Compound & Space group & Method & Volume [Å^3/atom] & measured \\
\hline
LiMnFeO4 & Pmn21 & r2SCAN+U & 9.8 & - \\
orthorhombic cerium tantalate & - & GGA-PBE & 13.9 & CeTaO4 (P21/c): volume 13.36 Å³/atom (diffraction) \\
monoclinic InY2KS4 & C2/m & HSEsol & 25.0 & - \\
rhombohedral ThMgO3 & R3c & r²SCAN & 12.6 & - \\